Computed values

Task: estimate the PBEsol result for La2CuAl3 (space group Cm, #8) (remark: doubtful).
Answer: bulk resistivity at room temperature 64.0 μΩ·cm

Q: What does r2SCAN give for HfV5W2 (space group I4/mmm, #139)?
A: The bulk resistivity at room temperature is 25.4 μΩ·cm.

Task: estimate the PBEsol result for LuSi (space group Cmcm, #63) (with the lattice vectors of ScSi).
Answer: bulk resistivity at room temperature 15.8 μΩ·cm
When unstrained LuSi (Cmcm) is measured, the resistivity is 77 μΩ cm (298 K).

Q: What does PBEsol give for Ti2HfNbRu4 (space group P4/mmm, #123)?
A: The bulk resistivity at room temperature is 15.0 μΩ·cm.

Q: What does PBEsol give for Mo4ZnInC2 (space group P-6m2, #187)?
A: The bulk resistivity at room temperature is 26.5 μΩ·cm.

Q: What does PBEsol give for Ca2Cu3Sb (space group R-3m, #166)?
A: The bulk resistivity at room temperature is 26.8 μΩ·cm.

Q: What does r2SCAN give for SrCuIn2Ge (space group I4mm, #107) (with the lattice vectors of SrAuIn2Ge)?
A: The bulk resistivity at room temperature is 15.1 μΩ·cm.

Q: What does r2SCAN give for hexagonal close-packed Lu (+2% (11-20) biaxial strain)?
A: The bulk resistivity at room temperature is 57.5 μΩ·cm.
Experiment gives unstrained Lu (P63/mmc) a resistivity of 58.2 μΩ cm (polycrystal, 295 K, handbook value).